Calculated properties

We ran r2SCAN on the (10-10) surface of Fe6Si2B (P-62m) and found that its surface energy is 2.26 J/m2. We ran r²SCAN+rVV10 on TaZn2Y2N5 (C2) and found that its net moment is 0.00 μB/atom. When orthorhombic calcium manganese oxide is calculated with r²SCAN+U, the largest altermagnetic splitting is 0.16 eV, the mean altermagnetic splitting is 0.021 eV and the lead of the best altermagnetic order over the best other is 0.5 meV per magnetic atom. When the (1 1 3) surface of Cr2GeN (Cmcm) is calculated with r2SCAN, the surface energy is 1.28 J/m2. When HfV6Rh (P4/mmm) is calculated with r2SCAN (remark: the magnetic order is undecided), the largest atomic moment is 1.36 μB, the magnetisation is 0.18 T, the size of the spin polarisation at Fermi level is 2 % and the lead of parallel spins over the best other order is -11 meV per magnetic atom. We ran PBEsol+DMFT at 1200 K with a fixed double counting, paramagnetic on MnCoIrSi (F-43m) (double counting: fixed, kelvin: 1200) and found that its paramagnet's gap by DMFT is 0.0 eV, its paramagnet's largest lasting local moment along one axis by DMFT is 3.40 μB and its largest instantaneous local moment along one axis by DMFT is 3.57 μB. We ran r²SCAN+rVV10 on InAuMgS2 (P2_1/m) and found that its volume is 20.6 Å³/atom. When NiSiO4 (P-1) is calculated with r²SCAN+U, the largest atomic moment is 1.70 μB, the magnetisation is 0.00 T and the lead of parallel spins over the best other order is -28 meV per magnetic atom. When BeLu2O4 (I4/mmm) is calculated with AFQMC on the volume (against r²SCAN), the correction by AFQMC to the volume is 2.1 %. We ran r2SCAN on BaZnSnSe4 (P31) and found that its net moment is 0.00 μB/atom. When MgSc6VN8 (Fm-3m) is calculated with r2SCAN, the calculated band gap is 0.00 eV. When the (1 1 2) surface of K2RbI2 (P4/nmm) is calculated with r²SCAN+rVV10, the surface energy is 0.16 J/m2. We ran r2SCAN on Ga2BeSiN4 (C222_1) and found that its calculated band gap is 3.77 eV. We ran r²SCAN+D4 on phosphorus(V) sulfide (P4S10) (Cc) and found that its volume is 29.9 Å³/atom. When In3YN4 (Cmc2_1) is calculated with r2SCAN, the calculated band gap is 0.94 eV. When ScCo2Sr2N3 (Cmc2_1) is calculated with r2SCAN, the largest atomic moment is 1.39 μB, the magnetisation is 0.00 T and the lead of parallel spins over the best other order is -329 meV per magnetic atom. When Al17BeFe9 (I4mm) is calculated with r2SCAN, the density is 4.79 g/cm³, the energy above competing phases is 34 meV/atom, the cohesive energy is 4.18 eV/atom and the states at Fermi level is 0.26 per eV per atom. When Be3Al2B3P3O18 (P-62c) is calculated with HSE06, the Young's modulus in HSE06 is 266 GPa, the shear modulus in HSE06 is 104 GPa, the bulk modulus in HSE06 is 200 GPa and the Young's modulus over density is 94.8 GPa cm³/g. We ran r2SCAN on ThNiBa2O6 (Fm-3m) and found that its density is 7.64 g/cm³, its energy above competing phases is 69 meV/atom and its cohesive energy is 5.90 eV/atom. We ran r²SCAN+U on TlFeO4C (P2_12_12) and found that its calculated least direct gap is 1.35 eV. When Ir2TiO7 (C2/c) is calculated with r²SCAN+rVV10, the energy of formation is -1.55 eV/atom. When Ta7C (C2/m) is calculated with r2SCAN, the volume is 16.5 Å³/atom. When MoSbO4 (Pna21) is calculated with r²SCAN+rVV10 (remark: the magnetic order is undecided), the net moment is 0.17 μB/atom. We ran r2SCAN on ThC (P3m1) and found that its volume is 19.3 Å³/atom. As measured, ThC (Fm-3m) has a volume of 24.46 Å³/atom (diffraction).